First-principles data

tetragonal AgLaTe (space group P4/nmm); WC; density of states within about 0.2 eV of the Fermi level 0.263 states/eV per atom
orthorhombic Pd₃Nb₂ (space group Immm), ε_[010] = -3%, uniaxial; DFT (r2SCAN); density of states within about 0.2 eV of the Fermi level 0.688 states/eV per atom; energy relative to the unstrained cell 7.110 meV/atom; uniaxial stress, positive in tension -4.849 GPa
tetragonal PtY₂N₂ (space group I4/mmm); AM05; density of states within about 0.2 eV of the Fermi level 0.142 states/eV per atom
cubic Cd₄PdY (space group F4̄3m); hybrid DFT (HSE06); density of states within about 0.2 eV of the Fermi level 0.575 states/eV per atom
Rh2CuSi (space group Fm-3m); hybrid DFT (HSE06); density of states within about 0.2 eV of the Fermi level 0.268 states/eV per atom; mean Fermi velocity 7.730 10⁵ m/s
orthorhombic AuMgBa₂ (space group Amm2); hybrid DFT (HSE06); density of states within about 0.2 eV of the Fermi level 0.617 states/eV per atom; mean Fermi velocity 4.063 10⁵ m/s
orthorhombic Re₂WTaP₄ (space group Fmm2); DFT (r2SCAN); density of states within about 0.2 eV of the Fermi level 0.427 states/eV per atom
hcp Ni (space group P63/mmc), +1.5% shear strain between [1-100] and [11-20]; HSE12; density of states within about 0.2 eV of the Fermi level 0.275 states/eV per atom; spin polarisation near the Fermi level -19.18 %; largest spin moment on one atom 1.004 μB; energy relative to the unstrained cell 0.475 meV/atom; shear stress 0.627 GPa [experimental value: unstrained Ni (Fm-3m): ordered moment 0.6 μB (for Ni, reduced to saturation at 0 K)]
trigonal Ga₂Pd₂ScBa (space group P3̄m1); DFT (r2SCAN); density of states within about 0.2 eV of the Fermi level 0.708 states/eV per atom; Drude plasma energy (mean over directions) 3.790 eV; Drude plasma energy (in the basal plane) 4.357 eV; resistivity times mean free path, ρλ (mean over directions) 15.76 10⁻¹⁶ Ω m²; resistivity times mean free path, ρλ (in the basal plane) 12.70 10⁻¹⁶ Ω m²; resistivity times mean free path, ρλ (along c) 30.43 10⁻¹⁶ Ω m²
trigonal Pt₂TiSe₆ (space group P3̄m1), at p = 6 GPa; LDA (VWN); density of states within about 0.2 eV of the Fermi level 0.283 states/eV per atom
hexagonal V₄N₂PAs (space group P6̄m2); TM; density of states within about 0.2 eV of the Fermi level 0.681 states/eV per atom
infinite-layer CuSrO₂, +1.6% equibiaxial strain in (001), other strain components zero; optPBE-vdW; density of states within about 0.2 eV of the Fermi level 0.201 states/eV per atom; mean Fermi velocity 6.252 10⁵ m/s; energy relative to the unstrained cell 6.830 meV/atom; mean in-plane stress, positive in tension 5.075 GPa
trigonal Cd₂Au₂YMg (space group P3̄m1), +1.5% (0001) biaxial strain; LDA+SOC; density of states within about 0.2 eV of the Fermi level 0.495 states/eV per atom
LiTe2S (space group Cm); DFT-PBEsol; density of states within about 0.2 eV of the Fermi level 0.324 states/eV per atom; mean Fermi velocity 4.090 10⁵ m/s; Drude plasma energy (mean over directions) 2.510 eV; resistivity times mean free path, ρλ (mean over directions) 36.67 10⁻¹⁶ Ω m²
Ta8Al (space group I4/mmm), +1% biaxial strain in the (001) plane; DFT (LDA); density of states within about 0.2 eV of the Fermi level 1.086 states/eV per atom
cubic AgAuYCa (space group F4̄3m); DFT (LDA); density of states within about 0.2 eV of the Fermi level 0.652 states/eV per atom; mean Fermi velocity 5.849 10⁵ m/s
B2 AlCo (space group Pm3̄m), strained +1.5% in shear between [001] and [110]; AM05; density of states within about 0.2 eV of the Fermi level 0.490 states/eV per atom; mean Fermi velocity 3.113 10⁵ m/s; energy relative to the unstrained cell 1.238 meV/atom; shear stress 2.348 GPa
ZrHfN2 (space group Pmmn); HISS+SOC; density of states within about 0.2 eV of the Fermi level 0.247 states/eV per atom
rhombohedral SnCd₄Te₅ (space group R3̄m), lattice parameters set to Pb₄SnTe₅ values; r2SCAN+rVV10; density of states within about 0.2 eV of the Fermi level 0.195 states/eV per atom
monoclinic Al₅Ag (space group C2/m); hybrid DFT (HSE06); density of states within about 0.2 eV of the Fermi level 0.358 states/eV per atom
cubic AlCu₄Sc (space group F4̄3m); OFR2; density of states within about 0.2 eV of the Fermi level 0.159 states/eV per atom
In4SSe (space group C2/m), +2% biaxial strain in the (001) plane; DFT-PBEsol; density of states within about 0.2 eV of the Fermi level 0.314 states/eV per atom; energy relative to the unstrained cell 1.891 meV/atom; mean in-plane stress, positive in tension 0.558 GPa
rhombohedral Sc₂CS (space group R3̄m); r2SCAN-L; density of states within about 0.2 eV of the Fermi level 0.039 states/eV per atom
Ta2ZrWC3 (space group R3m); SCAN; density of states within about 0.2 eV of the Fermi level 0.371 states/eV per atom